Simulation summary

## CuSnO2 (space group P4mm)
PBE+D3(BJ) results
formation energy: -0.78 eV/atom

## CdHgZn3Te5 (space group Cm), +2% uniaxial strain along [001]
PBEsol results
cell volume per atom: 30.5 Å³/atom

## FePt2Ni (space group P4/mmm)
PBEsol results
remark: doubtful
density of electronic states g(E) within roughly 0.2 eV on either side of the Fermi level: 0.866 states/eV per atom

## scheelite SrWO4 (space group I4_1/a), +1.2% [001] uniaxial strain
PBEsol results
calculated electronic band gap: 4.36 eV

## CaGaGeH (space group P3m1), -1% biaxial strain in the (0001) plane
PBE results
remark: without LO-TO splitting
ω_max(Γ): 1149 1/cm

## NbSi5C6 (space group P3m1)
GFN1-xTB (tight binding) results
cell volume per atom: 11.7 Å³/atom

## Y2CdSe4 (space group P-6m2)
PBEsol results
cell volume per atom: 32.0 Å³/atom

## HfZrTi2N4 (space group Pmmm), -0.8% biaxial strain in the (010) plane
MACE-MPA-0 (machine-learned potential) results
remark: without LO-TO splitting
ω_max(Γ): 606 1/cm

## PtSi (space group Fm-3m)
PET-OMAD-S (machine-learned potential) results
energy relative to the Pnma phase: 382.1 meV atom⁻¹

## Ta3NbO10 (space group Pm)
LDA results
calculated electronic band gap: 1.97 eV

## NiAl (space group R-3m)
PET-OMat-S (machine-learned potential) results
lowest zone-center optical phonon frequency (negative if imaginary): 193.0 1/cm

## rhombohedral BaTiO3, -0.8% (0001) biaxial strain
PBE results
lattice parameter along the a axis: 5.693 Å
lattice constant c: 7.101 Å
volumetric mass density: 5.828 g cm⁻³
mean distance to the closest neighbouring atom: 2.056 Å
d_min(Ti–first shell): 1.871 Å
longest Ti–neighbour distance in the first coordination sphere: 1.871 Å
experiment: unstrained BaTiO3 (P4mm): density 6.017 g/cm³ (theoretical (fully dense) density); unstrained BaTiO3 (R3m): a = 5.657, c = 6.957 Å (diffraction)

## SrPb2Zr3O9 (space group Amm2)
PBE results
directionally averaged hole effective mass (harmonic mean): 1.786 m_e

## YSc2AlN4 (space group I-4m2)
PET-OMat-S (machine-learned potential) results
lowest zone-center optical phonon frequency (negative if imaginary): -211.1 1/cm

## LaInN2 (space group P4/mmm), at a pressure of 6 GPa
r2SCAN+rVV10 results
density of electronic states g(E) within roughly 0.2 eV on either side of the Fermi level: 0.210 states/eV per atom
average v_F: 2.995 10⁵ m/s

## PdPt (space group P4/mmm), on the lattice of PdNi
PET-OMat-S (machine-learned potential) results
G_VRH: 111.5 GPa
VRH Young's modulus: 308.8 GPa
elastic stiffness constant C11: 570.4 GPa
elastic stiffness constant C12: 334.5 GPa
elastic stiffness constant C13: 420.7 GPa
elastic stiffness constant C33: 529.5 GPa